[r²SCAN+rVV10] triclinic Cd(CH₄N₂S)₂(SCN)₂·2H₂O (space group #2): V/N = 11.6 Å^3/atom; vs measured: volume = 12.27 Å³/atom (293 K, diffraction)
[r²SCAN] tetragonal SrMg₂Au₂ (space group #139): V/N = 23.6 Å^3/atom